Computed values

crystal, symmetry, system, theory, remark, result, observed
hexagonal CuCo₇, P6̄m2, -, DFT-HSE06, doubtful: the cell isn't fully relaxed, electronic density of states near the Fermi level (within about 0.2 eV) 0.255 states/eV per atom; spin polarization near EF -9.95 %; maximum atom-resolved spin moment 2.283 μ_B, -
trigonal CdHgZn₄S₆, P3m1, -, DFT-PBEsol, -, cell volume per atom 21.1 A^3/atom, -
C4HClN2S2, P21/c, at 1.5 GPa, r2SCAN+D3(BJ), -, frequency of the lowest Γ-point optical mode (negative values denote imaginary frequencies) 38.64 1/cm, -
orthorhombic MnCoZn₄, Immm, -, DFT-HSE06, -, electronic density of states near the Fermi level (within about 0.2 eV) 0.213 states/eV per atom; spin polarization near EF -21.22 %; maximum atom-resolved spin moment 4.222 μ_B, -
Pt2CoPdNi4Si4, Amm2, +0.5% biaxial strain in the (001) plane, PET-OMat-S (machine-learned potential), -, cell volume per atom 12.6 A^3/atom, -
Ni2CuAl4, R-3m, -, r2SCAN+rVV10, -, formation energy from the elements -0.23 eV atom⁻¹, -
Pd2PtC2, C2, -, DFT-r2SCAN, -, cell parameter a 9.916 angstrom; cell length b 5.652 angstrom; unit cell dimension c 5.187 angstrom; crystal density 11.45 g/cc; average nearest-neighbor distance ⟨dNN⟩ 2.040 angstrom; cell angle beta (conventional cell) 120.4 °, -
orthorhombic GdFeGe₂, Cmcm, -, DFT-HSE06, doubtful: it relaxed to a cell whose proportions differ from the given one's by over 8%, electronic density of states near the Fermi level (within about 0.2 eV) 0.172 states/eV per atom; spin polarization near EF 7.62 %; maximum atom-resolved spin moment 7.161 μ_B, -
monoclinic Ca₂MnSbO₆, C2/m, +3.6% [001]/[010] shear strain, PET-OMat-S+D3(BJ) (machine-learned potential), not the ground state, elastic strain energy 3.608 meV per atom; shear stress component 2.606 GPa, -
orthorhombic MnFe₃Ni₈, Fmmm, -, DFT-r2SCAN, without LO-TO splitting, highest phonon wavenumber at q = 0 (without LO–TO splitting) 334 1/cm, -
monoclinic C₂F₃N, P2₁/c, at a pressure of 1.5 GPa, r2SCAN+D3(BJ)-ATM, doubtful, average electron effective mass 2.99 m_e, -
CaHgGe, Pnma, -, DFT-PBEsol, -, reflectance R at λ = 589 nm 59.90 %; refractive index at a wavelength of 193 nm 0.945; absorption index k at 193 nm 1.901, -
tetragonal UAgP₂, I4/mmm, -, PBEsol+SOC, doubtful, net spin moment 0.18 μ_B/atom, -
orthorhombic Ba₄AgAuO₆, Cmcm, at a pressure of 20 GPa, sX-LDA, -, calculated smallest direct gap 2.765 eV, -
monoclinic Pt₂Ti₂MoWS₁₂, C2, -, rev-vdW-DF2, -, Ti-site bond length averaged over the 6 nearest neighbours 2.450 angstrom, -
monoclinic Lu₂C₂N₄O, C2/c, under biaxial strain of -1% in the (001) plane, DFT-HSE06, -, calculated bandgap energy 4.93 eV, -
Rb2MgCdF6, Fm-3m, +2% biaxial strain in the (001) plane, HLE16, -, calculated bandgap energy 6.84 eV, -
cubic LiLuNiSn, F4̄3m, -, LAK, -, average electron effective mass 0.62 m_e, -
monoclinic Mg₃Sn₃Se₂Te₄, C2/m, uniaxial strain ε = +3% along [001], DFT-PBEsol, -, calculated bandgap energy 0.00 eV, -
tetragonal HfV₂N, P4/nmm, -, DFT-r2SCAN, doubtful: the cell is unstable against strain in DFT, elastic stiffness constant C11 372.9 GPa; elastic stiffness constant C12 180.4 GPa; elastic stiffness constant C13 136.4 GPa; elastic stiffness constant C33 381.4 GPa; elastic stiffness constant C44 -19.20 GPa, -
triclinic Li₇In, P1̄, -, DFT-r2SCAN, -, "electronic density of states near the Fermi level (within about 0.2 eV) 0.358 states/eV per atom; modulus of rigidity (Hill average) 9.63 GPa; E_Hill 24.64 GPa; VRH Poisson's ratio 0.279; speed of sound (longitudinal, polycrystalline) 4.234 km/s; transverse elastic wave velocity in the polycrystal 2.344 km/s", -
Ga6NP5, P3m1, +0.5% biaxial strain in the (0001) plane, DFT-HSE06, -, calculated smallest direct gap 0.448 eV, -
Ga5P2AsSb2, I-4m2, -1% biaxial strain in the (001) plane, MS-PBEl, -, calculated smallest direct gap 0.510 eV, -
tetragonal La₂PtAuGa₄Al₈, I4/mmm, -, PET-OMat-S (machine-learned potential), -, "elastic stiffness constant C44 47.98 GPa; VRH Poisson's ratio 0.311; speed of sound (longitudinal, polycrystalline) 4.663 km/s; transverse elastic wave velocity in the polycrystal 2.440 km/s; Debye temperature derived from elastic moduli 301.6 K", -
orthorhombic tritungsten carbide, Pnma, cell parameters taken from Cr₃C, DFT-HSE06, -, calculated bandgap energy 0.00 eV, -
tetragonal ordered Mg₀.₅Zn₀.₅O, I4̄2d, under biaxial strain of +0.75% in the (001) plane, DFT-PBEsol, -, average electron effective mass 0.27 m_e, -
rhombohedral MgBiF₆, R3̄m, at a pressure of 8 GPa, DFT-PBEsol, -, cell volume per atom 11.8 A^3/atom, -
monoclinic HfTi₂PdNi₃P₄, Pm, under biaxial strain of -2% in the (001) plane, AM05, -, electronic density of states near the Fermi level (within about 0.4 eV) 0.370 states/eV per atom, -
BaEr2NiO5, Immm, -, PET-OMat-S (machine-learned potential), -, cell volume per atom 13.7 A^3/atom, volume = 13.44 Å³/atom (diffraction)
trigonal TiSn₂Pt₂Se₁₀, P3m1, -, r2SCAN+rVV10, -, cell volume per atom 23.5 A^3/atom, -
hexagonal NaNbS₂, P6̄m2, -, DFT-r2SCAN, -, cell volume per atom 18.0 A^3/atom, NaNbS2 (P63/mmc): volume = 17.81 Å³/atom (diffraction)
rhombohedral Fe₃Pt₂Ni₃, R3m, -, PET-OMat-S (machine-learned potential), -, frequency of the lowest Γ-point optical mode (negative values denote imaginary frequencies) -37.57 1/cm, -